Computed values

compound, space group, system, theory, remark, result, observed
InAl2GaP3As, Pm, -, PET-OMat-S (machine-learned potential), -, volume 22.8 Å³ per atom, -
Hf3FeIr2, P4/mmm, same cell size and shape as Hf3FeCo2, MS0, doubtful, net moment 0.19 μB per atom, -
CH4N2Se, Pnma, same cell size and shape as CH4N2S, DD-RSH-CAM, -, computed band gap 5.60 eV, -
Cu2InBSe4, Aem2, -, r2SCAN0, doubtful: it includes the strain energy of another functional's geometry, energy relative to the I-4 order 39.05 meV/atom, -
Cu2Se3, R-3m, -, LDA, -, volume 16.9 Å³ per atom, -
Nb3Pd4, I4/mmm, -, r²SCAN, -, density of states within about 0.2 eV of the Fermi level 0.740 states/eV per atom, -
BaZnGa2Ge, C2, -, PET-OMat-S (machine-learned potential), -, energy of formation -0.37 eV per atom, -
Zr4CrS4, I4/m, -, MACE-MPA-0 (machine-learned potential), -, lowest optical phonon at the zone centre (negative if imaginary) 83.70 cm⁻¹, -
ordered HgSe0.75Te0.25, R3m, -2% (0001) biaxial strain, r²SCAN, -, strain normal to the (0001) plane 1.799 %, -
W3Au, Pm-3n, "ε_[111] = +0.8%, uniaxial", HISS, doubtful, density of states within about 0.2 eV of the Fermi level 0.583 states/eV per atom, -
Ni2CoIn2, P3m1, -, r²SCAN, -, net moment 0.38 μB per atom, -
Ru3Ni2Cu, P4mm, -, vdW-DF-C09, doubtful: it includes the strain energy of another functional's geometry, energy of formation 0.19 eV per atom, -
BaWO4, Cmcm, -, PET-OMAD-S (machine-learned potential), -, energy relative to the I41/a structure 70.96 meV/atom, -
AgYIn2I6, R3, -, AM05, doubtful: it includes the strain energy of another functional's geometry, energy of formation -0.82 eV per atom, -
rocksalt LuBi, -, "ε_[001] = -0.5%, uniaxial", PET-OMAD-S (machine-learned potential), -, "energy relative to the unstrained cell 0.255 meV/atom; uniaxial stress, positive in tension -0.552 GPa", -
Lu2C, R-3m, -, vdW-DF-cx+U, -, density of states within about 0.2 eV of the Fermi level 0.762 states/eV per atom; mean Fermi velocity 2.228 10⁵ m/s, -
Cs2HfF4I2, I4/mmm, -, LDA, -, volume 29.9 Å³ per atom, -
NiAg2CuO4, P2/m, -, HSE06, -, largest spin moment on one atom 0.974 μB, -
Y4Hf3Zr3O18, Cm, -, MS2, doubtful, mean electron mass 0.93 electron masses, -
Sr12Si3GeO4, Pm, "ε_[001] = +3%, uniaxial", r²SCAN, -, mean electron mass 0.23 electron masses, -
HfFe2In, P4/mmm, same cell size and shape as TiFe2In, PBEsol, -, net moment 0.23 μB per atom, -
WSSe, P3m1, +0.75% (0001) biaxial strain, N12-SX, -, computed smallest direct gap 1.031 eV, "WSSe (alloy, P63/mmc): optical gap 1.77 eV (1 layer, micro-photoluminescence peak)"
Sc3CuO, Cmcm, -, MACE-MPA-0 (machine-learned potential), -, shear modulus (Hill average) 38.41 GPa; Young's modulus (Hill average) 101.9 GPa; Poisson's ratio (Hill average) 0.327; longitudinal speed of sound in a polycrystal 5.836 km/s; transverse speed of sound in a polycrystal 2.958 km/s; elastic Debye temperature 390.0 K, -
C14H20AgF12N2O2, P2/c, -, rVV10, without LO-TO splitting, top optical phonon 3373 cm⁻¹, -